First-principles data

ellisite (Tl3AsS3) (No. 160), at 6 GPa
functional: PET-OMAD-S (machine-learned potential)
volume per atom: 22.0 A^3/atom
lab value: Tl3AsS3 (R3m) at ambient pressure: volume = 26.41 Å³/atom (diffraction)

alpha-SrSi2
functional: optB88-vdW
volume per atom: 23.7 A^3/atom
lab value: volume = 23.26 Å³/atom (diffraction)

Si2CGe (No. 115), +2% isotropic strain within the (001) plane
functional: DFT (LDA)
volume per atom: 14.9 A^3/atom

2H-AlP
functional: GFN1-xTB (tight binding)
volume per atom: 21.5 A^3/atom

cesium sodium fluoride CsNaF2 (No. 166), +1.5% isotropic strain within the (0001) plane
functional: DFT-PBE
volume per atom: 20.5 A^3/atom

lead zirconium titanium oxide Pb2ZrTiO6 (No. 107)
functional: DFT-PBE
volume per atom: 13.9 A^3/atom

Ga3AsSb2 (I-4m2), +3% biaxial strain in the (001) plane
functional: LAK
volume per atom: 29.4 A^3/atom

hafnium zirconium niobium nitride HfZrNb2N4 (No. 10), +1.6% isotropic strain within the (001) plane
functional: DFT-PBEsol
volume per atom: 11.2 A^3/atom